DFT results

Fe₃Al₂Si₄ in Cmcm; PBE+D3; volume per atom 12.1 Å³/atom [measured: volume 12.81 Å³/atom (293 K, diffraction)]
demicheleite-(I) (BiSI); DFT-r2SCAN; ΔHf -0.49 eV atom⁻¹ [measured: formation enthalpy -120 kJ/mol (at 298 K, by electromotive force measurements)]
rhombohedral CrBr₃; optB88-vdW; ΔHf -0.84 eV atom⁻¹ [measured: formation enthalpy -427 kJ/mol, or -1.11 eV/atom (298 K)]
paraelectric SbSI in Pnma; BLYP (remark: it relaxed far from the starting structure); ε_inf 4.40 [measured: SbSI (phase not stated): electronic permittivity 10 (along c, 295 K)]
LaTi₂Al₂₀ in Fd3̄m; PBE0; magnetic moment 0.00 Bohr magnetons per atom
Ce6Si4S17 in P-1; RPBE; ΔHf -1.41 eV atom⁻¹
CsCuS₆ in P1̄; rev-vdW-DF2; lattice parameter a 7.081 Å; lattice parameter b 10.682 Å; cell length c 11.181 Å; unit cell angle ∠(b, c) 74.62 degrees; β 86.99 degrees; interaxial angle gamma 78.41 degrees
VCl₃ in R3̄; rev-vdW-DF2; volume per atom 22.0 Å³/atom [measured: volume 22.62 Å³/atom (diffraction)]
CeCo₃B₂ in P6/mmm; rVV10; Ce spin magnetic moment ms 0.00 Bohr magnetons; Co spin magnetic moment ms 0.00 Bohr magnetons
rock-salt VO in Fm-3m; r2SCAN+U (remark: in its own antiferromagnetic order); magnetic moment 0.00 Bohr magnetons per atom
2H-WSe₂ in P6₃/mmc; r2SCAN+rVV10 (remark: the highest of several in any direction); Γ-point LO phonon wavenumber 311 cm^-1
hashemite (BaCrO₄); BLYP; volume per atom 16.8 Å³/atom [measured: volume 15.38 Å³/atom (diffraction)]
CrAs in Pnma; PBEsol, at 300 K with vibrations, on the crystal relaxed again in that; volume per atom 15.6 Å³/atom [measured: volume 15.57 Å³/atom (diffraction)]
Mg₇Si₄O₁₄(OH)₂ in C2; DFT-HSE06; modulus of elasticity in shear (isotropic) 92.9 GPa; orientation-averaged Young's modulus 229 GPa; Poisson's ratio (polycrystalline average) 0.233
zinc-blende CdTe; AM05; elastic modulus C33 50.6 GPa; elastic modulus C44 20.5 GPa; elastic modulus C66 20.5 GPa [measured: C44 19.6 GPa (zinc blende)]
HgF₂ in Fm3̄m; DFT-r2SCAN; cohesive energy 2.33 eV atom⁻¹ [measured: cohesive energy 2.25 eV per atom (heats of formation)]
zinc-blende BeSe; r2SCANh; lattice parameter a 5.158 Å [measured: a = 5.139 Å (sphalerite, 298 K)]
TiRh₃ in Pm3̄m; optB86b-vdW; lattice parameter a 3.822 Å [measured: a = 3.823 Å (73 to 80 at% Rh, annealed 1500 C)]
alpha-BeCl2 in Ibam; DFT-PBEsol; lattice parameter a 5.693 Å; lattice parameter b 10.499 Å; cell length c 5.197 Å [measured: a = 5.285, b = 9.807, c = 5.227 Å (diffraction, on the paper's own axes)]
ThOSe in P4/nmm; DFT-PBEsol; lattice parameter a 4.000 Å; cell length c 6.993 Å [measured: a = 4.018, c = 7.02 Å (100 K, diffraction)]
MgCr₂O₄ in Cmcm; DFT-r2SCAN; volume per atom 9.3 Å³/atom [measured: MgCr2O4 (Fd-3m): volume 10.33 Å³/atom (diffraction)]
half-Heusler TiNiSn in F-43m; PBEsol, Reuss's bound at 300 K, on the crystal relaxed again in that; bulk modulus B0 134 GPa [measured: bulk modulus 124.9 GPa]
hP12-WB₂; RPBE; modulus of elasticity in shear (isotropic) 217 GPa; orientation-averaged Young's modulus 528 GPa; Poisson's ratio (polycrystalline average) 0.218; elastic modulus C11 575 GPa; elastic modulus C12 143 GPa; elastic modulus C13 182 GPa
hcp Lu; AM05; magnetic moment 0.00 Bohr magnetons per atom